Simulation summary

Within r2SCAN, a neutral In vacancy (V_In) (site 4 of 6) in ordered In0.75Ga0.125Al0.125N (Cm, no. 8) (32-atom cell) is found to have a net spin magnetization integrated over the cell of 3 μ_B and a max. atomic spin moment m_s of 0.715 μ_B.

a (001)-oriented ordered In0.5GaAl0.5Se3 surface (C2/c, no. 15) (6.5 Å film) was studied in LDA, where its calculated bandgap energy equals 1.48 eV.

A neutral W vacancy (V_W) in ZrTa2WC4 (I-4m2, no. 119) (32-atom cell) was studied in rSCAN, where its electronic density of states near the Fermi level (within about 0.4 eV) equals 0.289 states/eV per atom.

Within r2SCAN, the (10-11) surface of Ti2Pd2Sn (R-3m) (3.7 Å film) is found to have a total magnetic moment per atom of 0.39 μB/atom.

Fe substituting for Co in ScCoSn4 (Fmmm) (1 in 4) was studied in HSE06, where its spin polarisation near the Fermi level equals 18.23 %, its net spin magnetization integrated over the cell equals 7.048 μ_B and its max. atomic spin moment m_s equals 2.855 μ_B.

Within HSE06, a (11-20)-oriented TaNiSi surface (R-3m, no. 166) (5.8 Å film) is found to have an electronic density of states near the Fermi level (within about 0.2 eV) of 0.453 states/eV per atom.

Within r2SCAN, a Zn atom occupying a Ni lattice site (Zn_Ni) in Ti4NiCu (P4/mmm, no. 123) (1 in 4) is found to have an electronic density of states near the Fermi level (within about 0.4 eV) of 0.725 states/eV per atom.

Within r2SCAN, a free-standing 2D crystal of Sn2PtS4Se2 (remark: doubtful) is found to have a CBM depth below vacuum of 4.94 eV.

A P atom occupying a Se lattice site (P_Se) in Pd3Tl2Se2 (R-3m, no. 166) (1 in 8) was studied in MS-B86bl (remark: doubtful: it includes the strain energy of another functional's geometry), where its ΔE_sub equals 0.40 eV.

The (11-20) surface of BaCu2Se2 (P-3m1) (10.4 Å film) was studied in HSE06, where its calculated bandgap energy equals 1.81 eV. In the lab, BaCu2Se2 (Pnma) shows an optical gap of 1.8 eV (roughly, at room temperature, by optical transmission and diffuse reflectance, on a polycrystal).

a (010)-oriented ordered Mg0.25Zn0.75S surface (Cm, no. 8) (5.8 Å film) was studied in r2SCAN+D3(BJ), where its valence band maximum below the vacuum level equals 6.44 eV.

Within r2SCAN, a Nb atom occupying a Ti lattice site (Nb_Ti) in L12 TiPd3 (1 in 8) (remark: doubtful) is found to have an electronic density of states near the Fermi level (within about 0.4 eV) of 0.974 states/eV per atom.

a (100)-oriented ordered In0.4Ga0.4Al0.2Sb surface (I-4m2, no. 119) (8.9 Å film) was studied in r2SCAN, where its valence band maximum below the vacuum level equals 4.79 eV.

Within HSE06, a F atom occupying an O lattice site (F_O) (site 5 of 5) in Li4TeO5 (P-1, no. 2) (1 in 20) is found to have a unit-cell parameter a of 5.131 angstrom, a cell length b of 5.297 angstrom, a c lattice constant of 7.727 angstrom, a ⟨d_NN⟩ (dopant site, 6-fold coordination) of 2.140 angstrom and a volume change per atom of 2.840 %.

Within PBEsol, the (10-10) surface of K2HfH6 (P-62m) (21.7 Å film) is found to have a valence band maximum below the vacuum level of 3.97 eV.

Within r2SCAN, Si2N2O (Cmc21, no. 36) is found to have a calculated bandgap energy of 5.63 eV.

a (11-20)-oriented Eu2PBr surface (R-3m, no. 166) (6.3 Å film) was studied in PBEsol, where its surface energy σ equals 0.91 J/m^2.

Within HSE06, neutral Pt on the Mn site (Pt_Mn) in MnPt4Pd3 (I4/mmm, no. 139) (32-atom cell) is found to have an electronic density of states near the Fermi level (within about 0.4 eV) of 0.603 states/eV per atom, a spin polarisation near the Fermi level of -35.68 % and a max. atomic spin moment m_s of 4.381 μ_B.

A neutral Sr vacancy (V_Sr) in SrSc2O4 (Fd-3m, no. 227) (56-atom cell, from the pure elements) was studied in PBEsol, where its defect formation enthalpy ΔH_f equals 9.02 eV.

Within r2SCAN, the (11-20) surface of MgPb2SSe2 (P3m1) (10.2 Å film) is found to have a surface energy σ of 0.38 J/m^2.

ordered CuNiZn2Si0.5Ge0.5 (P2/m, no. 10) was studied in r2SCAN, where its electronic density of states near the Fermi level (within about 0.4 eV) equals 0.258 states/eV per atom and its CuNiZn2Ge–CuNiZn2Si mixing energy (P2/m endmembers as reference) equals -1.214 meV per atom.

Within r2SCAN, FeCo4Ga3 (R-3m) is found to have a unit-cell parameter a of 4.017 angstrom and a c lattice constant of 19.86 angstrom.

Within r2SCAN+rVV10, a (100)-oriented VRuNiGa surface (I-4m2, no. 119) (3.8 Å film) is found to have a work function Φ of 4.76 eV.

Within HISS, a neutral Pd vacancy (V_Pd) (next to 4 Cu, 2 Hf and 6 Pd) in HfPd5Cu2 (C2/m, no. 12) (32-atom cell) is found to have an electronic density of states near the Fermi level (within about 0.4 eV) of 0.214 states/eV per atom.

Neutral S on the Sn site (S_Sn) (next to 2 Se and 4 Te) in ordered SnS0.5Se0.5Te (C2/m, no. 12) (36-atom cell) was studied in PBEsol, where its electronic density of states near the Fermi level (within about 0.4 eV) equals 0.320 states/eV per atom.

Within r2SCAN, Ca3Mg2Ga (Cmmm) is found to have an average volume per atom of 28.5 Å³ per atom.

a (110)-oriented zinc-blende CdSe surface (4.3 Å film) was studied in PBE0@PBE, where its CBM depth below vacuum equals 3.27 eV. In experiments on CdSe (P63mc), the electron affinity is 4.95 eV (approximate value).

Within rVV10, a free-standing 2D crystal of SrCdAsI (R-3m, no. 166) (2 layers) is found to have a directionally averaged hole effective mass (harmonic mean) of 0.225 m_0.

Within r2SCAN+D3(BJ), a free-standing 2D crystal of HgI2 (I41/amd, no. 141) (2 layers) is found to have an energy of cleavage of 0.25 J/m^2.

The (110) surface of Sc2NiAg (P4/mmm) (9.0 Å film) was studied in BEEF-vdW, where its work function Φ equals 3.53 eV.

Within r2SCAN, the (0001) surface of U2N3 (P-3m1) (11.3 Å film) is found to have a surface energy σ of 1.25 J/m^2.

a (100)-oriented CaMgGe surface (Pnma, no. 62) (11.1 Å film) was studied in LDA (remark: doubtful), where its work function Φ equals 1.63 eV.